Computed values

| crystal | case | experiment | theory | result |
|---|---|---|---|---|
| α-ditantalum carbide | under 3 GPa | - | DFT (PBEsol) | density of states within about 0.2 eV of the Fermi level 0.239 states/eV per atom; shear modulus (Hill average) 154.0 GPa; Young's modulus (Hill average) 391.5 GPa; elastic constant C11 511.7 GPa; elastic constant C12 178.6 GPa; elastic constant C13 160.4 GPa |
| CsCl-type PdCu | - | resistivity 5.48 μΩ cm (polycrystal, 295 K, resistometry) | DFT (PBEsol) | resistivity at 300 K 4.4 μΩ cm |